formula	symmetry	system	theory	cell volume per atom [Å^3/atom]	measured
LiH$_{3}$O$_{2}$	C2/m	-0.75% biaxial strain in the (001) plane	PET-OMat-S+D3(BJ) (machine-learned potential)	7.4	unstrained LiH3O2 (C2/m): volume 7.59 Å³/atom (diffraction)
C$_{6}$H$_{9}$N$_{3}$S$_{2}$	P2$_{1}$	at 1 GPa	r²SCAN+D3(BJ)	10.2	-
TiNb$_{11}$	Cmmm	-2% uniaxial strain along [100]	PET-OMat-S (machine-learned potential)	18.2	-
RhPd$_{8}$	I4/mmm	+2.25% biaxial strain in the (001) plane	GFN1-xTB (tight binding)	15.8	-